Computed values

| Crystal | Space group | Case | experiment | Method | Remark | Result |
|---|---|---|---|---|---|---|
| TiTaGe<sub>2</sub> | Pmm2 | - | - | DFT (PBE) | - | density of states N(E) averaged over approximately E<sub>F</sub> ± 0.2 eV 0.445 states/eV per atom; average v<sub>F</sub> 6.114 10⁵ m/s |
| MoReSe<sub>4</sub> | P-6m2 | - | - | DFT (PBE) | - | density of states N(E) averaged over approximately E<sub>F</sub> ± 0.2 eV 0.561 states/eV per atom |
| ordered Sn<sub>0.5</sub>Ge<sub>0.5</sub>O<sub>2</sub> | Immm | - | - | MACE-MPA-0 (machine-learned potential) | - | cell volume per atom 11 Å3/atom |
| ordered Ga<sub>0.5</sub>Al<sub>1.5</sub>O<sub>3</sub> | R-3 | +2% biaxial strain in the (0001) plane, other dimensions held | - | DFT (PBE) | - | nearest-neighbor distance averaged over all atoms 1.908 Å; shortest Al nearest-neighbour distance 1.884 Å; longest Al–X distance (X = first-shell neighbor) 2.044 Å |
| NiMnV2O7 | C2 | - | - | DFT (PBEsol) | - | magnetization M 0.6 μB/atom |
| thortveitite-type Cd<sub>2</sub>V<sub>2</sub>O<sub>7</sub> | - | -3.6% biaxial strain in the (001) plane | - | DFT (PBE) | - | strain energy 10.39 meV/atom; average of the two in-plane principal stresses (tension taken as positive) -3.080 GPa |
| ordered MoS<sub>1.5</sub>Se<sub>0.5</sub> | P3m1 | - | - | hybrid DFT (HSE06) | - | computed E<sub>g</sub>^dir 1.847 eV |
| ordered In<sub>0.5</sub>Al<sub>0.5</sub>P | P-4m2 | - | - | PET-MAD-S 1.6 (machine-learned potential) | - | minimum optical phonon frequency ω<sub>min</sub> at the Γ point (imaginary modes negative) 103.9 cm⁻¹ |
| Al | Fm-3m | +2% biaxial strain in the (001) plane | unstrained Al (Fm-3m): volume 16.41 Å³/atom (diffraction) | PBEsol+D3(BJ) | - | cell volume per atom 16 Å3/atom |
| scheelite-type YVO<sub>4</sub> | - | - | YVO4 (zircon, I41/amd): band gap 3.8 eV (single crystal, optical absorption and reflectance) | GW (G0W0@PBEsol) | - | computed E<sub>g</sub>^dir 4.759 eV |
| MgNiTi<sub>2</sub>O<sub>6</sub> | R3 | - | - | SevenNet-l3i5+D3(BJ) (machine-learned potential) | - | VRH shear modulus G 73.10 GPa; aggregate Young's modulus Y (VRH) 192.1 GPa; elastic stiffness constant C<sub>11</sub> 300.6 GPa; elastic stiffness constant C<sub>12</sub> 154.8 GPa; elastic stiffness constant C<sub>13</sub> 106.1 GPa; elastic stiffness constant C<sub>33</sub> 239.2 GPa |
| Cr<sub>3</sub>SnO<sub>8</sub> | C2/m | - | - | MACE-MPA-0 (machine-learned potential) | - | VRH shear modulus G 77.48 GPa; aggregate Young's modulus Y (VRH) 202.6 GPa |
| PtSe<sub>2</sub> | - | ultrathin sheet, -0.5% uniaxial strain in its plane, at right angles to a shortest lattice vector | - | DFT (r2SCAN) | doubtful | electron effective mass 0.31 m_e |
| TaWRe2P4 | Amm2 | - | - | PET-OMat-S (machine-learned potential) | - | VRH shear modulus G 111.5 GPa; aggregate Young's modulus Y (VRH) 285.1 GPa; Hill-averaged Poisson ratio 0.279; v<sub>L</sub> (polycrystal) 5.470 km s⁻¹; aggregate shear-wave velocity V<sub>S</sub> 3.028 km s⁻¹; elastic Debye temperature θ<sub>D</sub> 410.0 K |
| VNbO4 | I-4m2 | spins alternating (101) planes | - | PBE+rVV10L | - | largest on-site spin moment 1.541 μB |
| ScTaPt<sub>2</sub> | Amm2 | - | - | MACE-MPA-0 (machine-learned potential) | - | cell volume per atom 17 Å3/atom |
| TiO<sub>2</sub> | P6<sub>2</sub>22 | - | TiO2 (phase not stated): density 4.2 g/cm³ (300 K) | DFT (PBEsol) | - | density ρ 2.240 g/cc; nearest-neighbor distance averaged over all atoms 1.810 Å; lattice parameter along the a axis 5.715 Å; cell parameter along the c axis 6.279 Å; minimum pair distance r<sub>min</sub> around Ti sites 1.810 Å |
| MoAg | Pmma | - | - | DFT (PBEsol) | without LO-TO splitting | highest-frequency Γ mode without LO–TO splitting 207 cm⁻¹ |
| Li<sub>5</sub>V<sub>2</sub>O<sub>6</sub> | Cc | - | - | PBE+U | - | largest on-site spin moment 1.860 μB |
| monoclinic Ag<sub>3</sub>VO<sub>4</sub> | - | -2.25% biaxial strain in the (001) plane | unstrained Ag3VO4 (C2/c): volume 14.55 Å³/atom (153 K, diffraction) | DFT (r2SCAN) | - | cell volume per atom 14 Å3/atom |
| cuprite (Cu<sub>2</sub>O) | - | - | - | DFT (PBEsol) | doubtful | aggregate shear-wave velocity V<sub>S</sub> 0.940 km s⁻¹ |
| In3AsSb2 | P3m1 | - | - | DFT (r2SCAN) | - | computed energy gap 0.0 eV |
| Sr<sub>2</sub>HfZrO<sub>6</sub> | I4/m | - | - | DFT (PBEsol) | - | enthalpy of formation -3.5 eV per atom |
| Pb2O3 | Cmcm | - | - | PBE0@PBE | - | computed energy gap 2.4 eV |